## rock-salt NbC (space group Fm-3m), at 1.5 GPa
BLYP results
volume: 11.6 Å³/atom
experimental value: NbC (Fm-3m) at ambient pressure: volume 11.16 Å³/atom (diffraction)

## AuCuSn8 (space group C222)
DFT-PBEsol results
volume: 24.0 Å³/atom

## Ta$_{5}$NbSb$_{2}$ (space group P$\bar{4}$m2), +1% (001) biaxial strain
DFT-PBE results
volume: 18.9 Å³/atom

## Si$_{4}$C$_{3}$Ge (space group P3m1)
rev-vdW-DF2 results
volume: 13.4 Å³/atom